{"formula": "Mo3TiN4", "sg": "No. 10", "case": "+4.5% (001) biaxial strain", "xc": "GGA-PBEsol", "volume [Å³ per atom]": 10.4}
{"formula": "CrLiO2", "sg": "No. 12", "case": "-1.5% (001) biaxial strain", "xc": "MACE-MPA-0 (machine-learned potential)", "remark": "doubtful", "volume [Å³ per atom]": 9.1, "measured": "unstrained CrLiO2 (R-3m): volume 8.76 Å³/atom (diffraction)"}
{"formula": "ReTa4Te10", "sg": "No. 8", "case": "-1% (001) biaxial strain", "xc": "rVV10", "volume [Å³ per atom]": 27.4}
{"formula": "In2Cu3", "sg": "No. 164", "xc": "PET-OMAD-S (machine-learned potential)", "volume [Å³ per atom]": 16.4}